First-principles data

- SnGe5Se2Te4 (Cm, No. 8): PET-OMat-S (machine-learned potential) atomic volume 27.8 Å3/atom
- CdMgSSe (P3m1, No. 156), (11-20)-plane biaxial strain: +0.5%: LDA atomic volume 25.2 Å3/atom
- B1 zirconium nitride: PBEsol electronic DOS in a window of about ±0.4 eV centered on the Fermi energy 0.311 states/eV per atom, total energy with respect to the NiAs structure type -371.3 meV per atom
- Ti3Mo3Si4 (Amm2, No. 38): PBEsol crystallographic density Dx 6.313 g/cc, mean NN distance 2.486 Å, lattice parameter a 3.298 Å, unit-cell edge length b 9.265 Å, c lattice constant 9.363 Å, mean distance between the silicon site and the 9 closest atoms 2.544 Å
- simple cubic antimony: r2SCAN+D3(BJ) atomic volume 28.8 Å3/atom; vs expt.: volume = 31.55 Å³/atom (diffraction)
- PdCoNi6 (P4/mmm): PBEsol heat of formation 0.02 eV per atom
- Eu6Ag8Cu15 (Fm-3m, No. 225): PBE+U total magnetic moment per atom 1.54 μ_B/atom
- PbSiCl6 (C2, No. 5), under uniaxial strain of -2.4% in the [100] direction: RPBE+D3 conduction-band effective mass 1.77 m_0
- LaBiAl2O6 (R32, No. 155): LDA directionally averaged hole effective mass (harmonic mean) 1.657 m_0
- Pb2HfTiO6 (Pmm2, No. 25), (001)-plane biaxial strain: +1.6%: PET-MAD-S 1.6+D3(BJ) (machine-learned potential) ΔE vs. the undeformed cell 5.345 meV per atom, average in-plane stress (tensile positive) 3.981 GPa
- CeOSe (F-43m, No. 216): PBE+D3(BJ) directionally averaged hole effective mass (harmonic mean) 1.212 m_0
- NaGa2 (I4/mmm): PW91 electronic DOS in a window of about ±0.2 eV centered on the Fermi energy 0.315 states/eV per atom, mean carrier speed at the Fermi energy 9.567 10⁵ m/s